Simulation summary

crystal, space group, case, theory, result, measured
InLiS, P4/nmm, -, r2SCAN+rVV10, formation energy -0.84 eV per atom, -
BeBrF, Pbcm, (110)-oriented surface, r2SCAN+rVV10, surface energy 0.09 J/m², -
TaFe₂NiO₆, P1, -, r2SCAN+U, shear modulus 70 GPa; Young's modulus 187 GPa, -
Zn₂As₂O₇, C2/m, -, AFQMC on the volume (with the RPA's size correction and r2SCAN's curve), bulk modulus by AFQMC 116 GPa; volume by AFQMC 11.90 Å³ per atom, "Zn2As2O7 (C2/c): volume 12.13 Å³/atom (240 K, diffraction)"
Al₂CoMn₅Ta₄, P-4m2, -, r2SCAN, density 11.29 g/cm³; energy above competing phases 66 meV/atom; cohesive energy 5.16 eV/atom; states at Fermi level 0.38 per eV per atom, -
WIn₃O₆, P2/c, -, r2SCAN, density 8.05 g/cm³; energy above competing phases 224 meV/atom; cohesive energy 4.87 eV/atom; states at Fermi level 0.17 per eV per atom, -
Au₂Ca₂O₃, P4/mmm, -, r2SCAN, volume 15.3 Å³ per atom, -
V₃AlN₄, P6₃/mmc, -, r2SCAN, formation energy -1.36 eV per atom, -